ordered Sr0.5Ca0.5Pt3Al2 [P6/mmm, #191], keeping the SrCaPt6Ga4 lattice
functional: DFT (r2SCAN)
remark: doubtful
density of states within about 0.4 eV of the Fermi energy: 0.252 states/eV per atom

CsLiTeBr4Cl2 [C2]
functional: hybrid DFT (HSE06)
ΔHf: -1.14 eV per atom

C8H9NSe [P-1, #2], (001) plane strained biaxially by -0.75%
functional: HSE06+D3(BJ)
theoretical lowest direct bandgap: 2.969 eV

AsGaInN [Pm, #6]
functional: PET-MAD-S 1.6 (machine-learned potential)
elastic Debye temperature θD: 320.7 K

F3GaV [Pm-3m, #221], (001) plane strained biaxially by +2%
functional: r²SCAN+rVV10
volume per atom: 14.2 Å³ per atom

Rn [P6_3/mmc, #194]
functional: DFT-LDA
compression modulus: 7 GPa

Ta4Zr [I4/m, #87]
functional: DFT (PBEsol)
density of states within about 0.2 eV of the Fermi energy: 1.438 states/eV per atom

BaMg2O3 [Immm]
functional: DFT (PBEsol)
ΔHf: -2.68 eV per atom

ordered Mg0.375Cd0.25Zn0.375O [Cm, #8], external pressure of 12 GPa
functional: HSE06@PBE
theoretical energy band gap: 2.10 eV

Sc2SeTe2 [R3m, #160], (0001) plane strained biaxially by -1.2%
functional: r²SCAN+rVV10
conduction-band effective mass: 0.51 m₀

alpha-carbon tetrafluoride [C2/c, #15]
functional: rVV10
volume per atom: 12.6 Å³ per atom
experiment: volume 13.28 Å³/atom (diffraction)

C14H18Ag2Cl4N2 [C2/m, #12], (001) plane strained biaxially by -3%
functional: r²SCAN+D3(BJ)
remark: doubtful
conduction-band effective mass: 1.60 m₀

BaCdZn2 [R3m, #160]
functional: hybrid DFT (HSE06)
density of states within about 0.2 eV of the Fermi energy: 0.587 states/eV per atom
average band velocity magnitude at EF: 4.963 10⁵ m/s

ordered Ta0.5Nb0.5S2 [P2/m, #10]
functional: r²SCAN+rVV10
volume per atom: 20.0 Å³ per atom

Al2FeOV4 [P-3m1, #164]
functional: DFT (PBEsol)
volume per atom: 11.9 Å³ per atom

CsKPbZn [Ama2, #40]
functional: PET-OMat-S (machine-learned potential)
softest optical mode frequency at q = 0 (negative if unstable): 28.06 cm-1

PbBi2S4 [R-3m]
functional: DD-RSH-CAM
theoretical energy band gap: 1.31 eV

LiBa2RuO6 [Fm-3m]
functional: hybrid DFT (HSE06)
volume per atom: 13.0 Å³ per atom

MgNbRuAl [F-43m]
functional: DFT (r2SCAN)
softest optical mode frequency at q = 0 (negative if unstable): 189.6 cm-1

C22H19NOSe [P1, #1], external pressure of 2 GPa
functional: r²SCAN+D3(BJ)
d_max from O to its first coordination shell: 1.226 angstrom

Ba2PbS4Sr [P2/m, #10], keeping the Ba2SrCaS4 lattice
functional: PET-MAD-S 1.6+D3(BJ) (machine-learned potential)
modulus of rigidity (Hill average): 31.54 GPa
aggregate Young's modulus Y (VRH): 79.97 GPa
ν (Hill average): 0.268
polycrystalline longitudinal sound velocity: 4.437 km s⁻¹
polycrystalline transverse sound velocity: 2.498 km s⁻¹
elastic Debye temperature θD: 270.4 K

Bi2ScSe4 [R-3m, #166]
functional: DFT-LDA
density of states within about 0.2 eV of the Fermi energy: 0.463 states/eV per atom

AsCu2KO4 [I222, #23]
functional: MACE-MPA-0 (machine-learned potential)
remark: without LO-TO splitting
highest Γ-point phonon frequency: 687 cm-1

GeSi4C5 [P3m1]
functional: GFN1-xTB (tight binding)
polycrystalline transverse sound velocity: 6.051 km s⁻¹
elastic Debye temperature θD: 884.3 K